First-principles data

Formula	Symmetry	Case	experiment	Theory	Remark	Computed E_g [eV]
VOCl	Pmmn	on the r2SCAN+U+rVV10 structure	band gap = 2.0 eV (orthorhombic layered oxyhalide (FeOCl type), optical absorption)	PBE0	-	3.82
Zn₂In₂S₅	R3m, #160	-	band gap = 2.62 eV (IIIa, 300 K, direct, E perpendicular to c, reflection)	r2SCAN0	-	1.66
Sr2CdGe2OS6	P-421m	on the r2SCAN structure	band gap = 2.95 eV (tetragonal)	G₀W₀@HSE06	-	4.56
chalcopyrite lithium indium telluride	-	-	band gap = 1.46 eV (chalcopyrite)	B3LYP	-	2.40
Li₂ZnGe	F-43m, #216	on the r2SCAN structure	-	G₀W₀@HSE06	-	0.46
BaSn₂S₅	Pccn, #56	-	BaSn2S5 (orthorhombic): band gap = 2.35 eV (single crystal, approximate value)	DFT-HSE06	-	2.63
palladium thiophosphate (Pd₃P₂S₈)	P-3m1, #164	on the r2SCAN+rVV10 structure	optical gap = 2.2 eV (approximate value)	PBEsol with its own U and V	-	2.12
α-As2Te3	C2/m	-	band gap = 1.0 eV (monoclinic, 0 K)	r2SCAN0	-	1.17
Bi₄GeTe₇	P-3m1, #164	on the r2SCAN+rVV10 structure	band gap = 0.17 eV (layered, alternating Bi2Te3 quintuple and GeBi2Te4 septuple layers, PbBi4Te7 type, single crystal, 23 K, ARPES)	evGW0	-	0.99
Tl₂Hg₃Se₄	C2/c, #15	-	optical gap = 1.57 eV (at an unstated temperature)	DFT-r2SCAN	-	1.48
NaIn(TeO₃)₂	Pbca, #61	on the r2SCAN structure	-	G₀W₀@HSE06	-	5.49
K₃Cu₃Th₂S₇	Cmcm, #63	-	optical gap = 2.49 eV (at an unstated temperature, by optical spectroscopy)	DFT (LDA)	-	1.23
KZn4(BO3)3	P2/c	-	-	HSE06+D3	-	4.75
iron oxychloride (FeOCl)	Pmmn, #59	-	band gap = 1.9 eV	vdW-DF-cx	-	0.23
sperrylite (platinum diarsenide)	-	-	band gap = 0.5 eV (polycrystal, thermal gap, approximate, sintered sample, resistivity vs temperature)	HSEsol	-	0.80
Cs₂Hg₃I₈	Cm, #8	-	-	r2SCAN+rVV10, corrected for spin-orbit coupling	-	1.77
ferruccite (sodium tetrafluoroborate)	-	-	-	HSEsol	-	10.41
K₂PdSe₁₀	Pbam, #55	-	-	r2SCAN+rVV10	-	1.00
Cs2HgSe2	Pbam	on the r2SCAN+rVV10 structure	band gap = 2.9 eV (powder, diffuse reflectance)	mTASK	-	3.59
Cs3Bi2I6Cl3	P-3m1	on the r2SCAN+rVV10 structure	band gap = 2.07 eV	r2SCANh	-	2.76
Hg₃Se₂Br₂	C2/m, #12	on the r2SCAN+rVV10 structure	band gap = 2.22 eV (direct)	an optimally tuned hybrid with spin-orbit coupling	-	3.00
beta-K3AlF6	I4/m	-	-	DFT-r2SCAN	-	7.60
neodymium ditelluride (NdTe₂)	P4/nmm, #129	on the r2SCAN+rVV10 structure	band gap = 0.48 eV	PBEsol-1/2	4f levels left out	0.00
skutterudite CeRu₄P₁₂	-	on the r2SCAN structure	band gap = 0.08 eV (filled skutterudite, NMR)	CAM-B3LYP	-	2.03